Formula & Symmetry & Case & expt. & Method & Remark & Cell volume per atom [Å³ per atom] \\
\hline
ordered Ga₀.₅Al₀.₅N & No. 123 & - & - & PBEsol & - & 8.9 \\
ordered Mg₀.₅Zn₀.₅O & No. 8 & - & - & rigid-ion Morse (force field) & - & 11.8 \\
chalcopyrite CuAlSe₂ & - & +1.5% biaxial strain parallel to (001) & unstrained CuAlSe2 (I-42d): volume = 21.54 Å³/atom (diffraction) & PBEsol & - & 21.6 \\
tetragonal perovskite SrRuO₃ & No. 140 & - & SrRuO3 (Pnma): volume = 12.08 Å³/atom (diffraction) & MACE-MPA-0 (machine-learned potential) & - & 12.5 \\
Fe3CoNi2 & Pmmm & at 2.5 GPa & - & CHGNet 0.3.0 (machine-learned potential) & - & 10.9 \\
Ta₂TiC₃ & No. 164 & under uniaxial strain of -3% in the [0001] direction & - & PBEsol & - & 10.5 \\
KTiS2 & R-3m & -1.5% biaxial strain in the (11-20) plane & - & PBE & - & 20.7 \\
Li₂Hf₂O₅ & No. 123 & - & - & LDA & - & 12.8 \\
ordered WS₁.₅Se₀.₅ & No. 10 & - & - & PBE+D3(BJ) & - & 18.0 \\
Li₂LaAl & No. 225 & - & - & RPBE+D3 & - & 21.8 \\
Ni3S4 & Fd-3m & - & volume = 16.05 Å³/atom (diffraction) & PBE & - & 15.1 \\
C14 Laves phase TiFe₂ & - & -4.5% biaxial strain parallel to (0001) & unstrained TiFe2 (P63/mmc): volume = 13.00 Å³/atom (diffraction) & SevenNet-l3i5 (machine-learned potential) & - & 11.7 \\
MoWO₅ & No. 107 & at a pressure of 5 GPa & - & PET-OMAD-S (machine-learned potential) & - & 16.8 \\
ordered Ge₀.₇₅Si₀.₂₅O₂ & No. 148 & -1% biaxial strain parallel to (10-10) & - & PBEsol & - & 8.2 \\
PbAs₂O₆ & No. 162 & - & - & r²SCAN+rVV10 & - & 12.6 \\
wurtzite BP & - & - & BP (F-43m): volume = 11.77 Å³/atom (diffraction) & GFN1-xTB (tight binding) & - & 12.0 \\
HfGeZr₂O₈ & No. 121 & - & - & PBEsol & - & 10.8 \\
ordered Ge₀.₂₅Sn₀.₇₅O₂ & No. 71 & - & - & PBEsol & - & 11.5 \\
B3 TiC & - & - & TiC (Fm-3m): volume = 10.13 Å³/atom (diffraction) & WC & - & 12.9 \\
NbSiC2 & P63mc & - & - & PBEsol & - & 12.2 \\
Hf₂Nb₃N₅ & No. 166 & - & - & PET-MAD-S 1.6 (machine-learned potential) & - & 11.2 \\
BaPbTi2O6 & Pmm2 & - & - & MACE-MPA-0 (machine-learned potential) & - & 14.0 \\
Al₄PAsSb₂ & No. 8 & - & - & MACE-MPA-0+D3(BJ) (machine-learned potential) & - & 24.7 \\
cubic ZrN & - & - & volume = 11.99 Å³/atom (diffraction) & optB88-vdW & - & 12.3 \\
In₃Sb & No. 25 & -1.2% biaxial strain parallel to (100) & - & LDA & - & 24.9 \\
ordered In₀.₅Sc₀.₅N & No. 123 & - & - & PBEsol & - & 11.9 \\
Au₃Ga₃Sn₂ & No. 25 & - & - & PBE & - & 23.5 \\
MgZn3S4 & Pm-3m & at 2.5 GPa & - & PBEsol & - & 15.8 \\
ordered InP₀.₅As₀.₅ & No. 115 & - & - & PBE & - & 28.0 \\
LuTlPI & No. 160 & -2.4% biaxial strain parallel to (0001) & - & PBE+D3(BJ) & - & 29.0 \\
CuZr & No. 221 & +3% biaxial strain parallel to (111) & - & EAM (force field) & - & 17.4 \\
NaBiO₂ & No. 99 & - & NaBiO2 (C2/c): volume = 15.60 Å³/atom (diffraction) & SevenNet-l3i5 (machine-learned potential) & doubtful: it relaxed to a cell whose proportions differ from the given one's by over 8% & 16.9 \\